When the ruthenium silver fluoride RuAgF₆ (space group P-31c, no. 163) is calculated with DFT (PBEsol), the Voigt–Reuss–Hill shear modulus is 6.97 GPa, the Young's modulus (Voigt–Reuss–Hill average) is 17.50 GPa, the elastic tensor component C11 is 17.66 GPa, the elastic tensor component C12 is 5.65 GPa, the elastic tensor component C13 is 9.55 GPa and the elastic tensor component C33 is 26.95 GPa.
We ran PBEsol+SOC on intermetallic UIrGa₅ (space group P4/mmm, no. 123) and found that its total magnetic moment per atom is 0.00 Bohr magnetons per atom.
We ran DFT (PBEsol) on the vanadium chromium germanide V₆CrGe (space group Pm-3, no. 200) (-1.2% strain applied along the [001] axis) and found that its electronic density of states near the Fermi level (within about 0.2 eV) is 0.834 states/eV per atom, its E_strain is 1.767 meV atom⁻¹ and its applied uniaxial stress (σ > 0 for tension) is -3.484 GPa.
When Cu₄Hf₂SSe₅ (space group Pm, no. 6) is calculated with DFT (PBEsol), the calculated E_g (direct) is 0.444 eV.
Measurements on PbSe (Fm-3m) at ambient pressure find a volume of 28.45 Å³/atom (120 K, diffraction). When rock-salt PbSe (space group Fm-3m, no. 225) (under an applied pressure of 2 GPa) is calculated with B3PW91, the V/N is 28.6 Å³/atom.
When Ca₄GeS₃Te₂ (space group C2, no. 5) (-0.8% strain applied along the [100] axis) is calculated with hybrid DFT (HSE06), the calculated E_g (direct) is 2.651 eV, the E_strain is 0.462 meV atom⁻¹ and the applied uniaxial stress (σ > 0 for tension) is -0.626 GPa.
We ran DFT (PBEsol) on Mg₃Pb₂S₄Se₂Zn (space group P1, no. 1) and found that its V/N is 25.9 Å³/atom.
When FePtF6 (space group P-31c) (no spin) is calculated with rev-vdW-DF2 (remark: doubtful: the gap is so narrow that the bands may be crossed or inverted), the calculated E_g (direct) is 0.157 eV.
We ran DFT (r2SCAN) on Pt3Cu4 (space group R3m) (+1.5% biaxial strain in the (10-10) plane) and found that its electronic density of states near the Fermi level (within about 0.2 eV) is 0.465 states/eV per atom, its E_strain is 5.931 meV atom⁻¹ and its average in-plane stress (tensile positive) is 4.756 GPa.
We ran HSEsol on intermetallic V₂NbIr₃ (space group P4/mmm, no. 123) and found that its calculated band-gap energy is 0.00 eV.
When intermetallic LuAgCuAl (space group F-43m, no. 216) is calculated with PET-OMat-S (machine-learned potential), the polycrystalline longitudinal sound velocity is 3.758 km/s, the S-wave velocity of the polycrystalline material is 1.642 km/s and the Θ_D (elastic) is 212.3 K.
We ran DFT (PBEsol) on intermetallic Ag₂CoNiAl₄ (space group P4mm, no. 99) (at the lattice parameters of Ru₂CoNiAl₄) and found that its total magnetic moment per atom is 0.07 Bohr magnetons per atom.
We ran DFT (r2SCAN) on intermetallic Mo₅Cu₂ (space group C2/m, no. 12) and found that its formation energy per atom is 0.33 eV/atom.
When the indium scandium oxide InScO₃ (space group R3m, no. 160) is calculated with LAK, the V/N is 13.2 Å³/atom.
When L10-ordered FePt (under biaxial strain of -0.8% in the (001) plane) is calculated with PET-OMat-S (machine-learned potential) (remark: not the ground state), the E_strain is 2.405 meV atom⁻¹ and the average in-plane stress (tensile positive) is -3.841 GPa.
When Ti6IrGa2 (space group P-62m) is calculated with DFT (PBEsol), the formation energy per atom is -0.48 eV/atom.
We ran HSE06+BSE on FOP (space group P2₁, no. 4) and found that its binding energy E_b of the lowest-energy direct exciton is 1.607 eV, its optical gap (lowest bright exciton) is 4.011 eV and its BSE refractive index at 589 nm is 1.808.
When Ca₄GeMg₄Si₃ (space group I4mm, no. 107) (+1.5% (001) biaxial strain, out-of-plane dimension fixed) is calculated with mBJ, the calculated band-gap energy is 0.26 eV.
We ran GLLB-SC on C₅H₈F₄N₂O (space group C2/c, no. 15) (under an applied pressure of 2 GPa) and found that its calculated band-gap energy is 6.96 eV.
When intermetallic PdHgIn₄ (space group P4/mmm, no. 123) is calculated with PET-MAD-S 1.6 (machine-learned potential), the V/N is 24.0 Å³/atom.
When the calcium ruthenium carbide CaRuC (space group P4/nmm, no. 129) (under an applied pressure of 6 GPa) is calculated with AM05, the V/N is 16.6 Å³/atom.
We ran hybrid DFT (HSE06) on intermetallic Pd₄Ag₂Hg (space group Immm, no. 71) and found that its formation energy per atom is -0.19 eV/atom.
We ran GW (G₀W₀@r2SCAN) on the gallium aluminum phosphide GaAl₃P₄ (space group Pmm2, no. 25) (+1.5% (100) biaxial strain, out-of-plane dimension fixed) and found that its calculated band-gap energy is 2.46 eV.
We ran DFT-LDA on H₂ILi (space group P2₁/m, no. 11) (remark: doubtful) and found that its orientationally averaged effective hole mass (harmonic average) is 0.739 m_0.